Calculated properties

[r²SCAN] WMoIrRh in Pmmm, Au replacing Rh (Au_Rh), 1/8 substitution: lattice parameter a = 3.874 angstrom, b = 3.888 angstrom, c lattice constant = 3.922 angstrom, average of the 12 shortest interatomic distances from the doping site = 2.787 angstrom, ΔV_atom/V_atom = 0.583 %
[r²SCAN] RhAs in Pnma: lattice parameter a = 5.679 angstrom, b = 3.612 angstrom, c lattice constant = 6.094 angstrom, density = 9.449 g cm⁻³, mean distance to the closest neighbouring atom = 2.427 angstrom, shortest nearest-neighbor distance = 2.427 angstrom [experiment: a = 5.62, b = 3.58, c = 6 Å (diffraction, on the paper's own axes), density 9.72 g/cm³ (cherepanovite, natural mineral with minor Ru, Pt, Ni, calculated from X-ray cell)]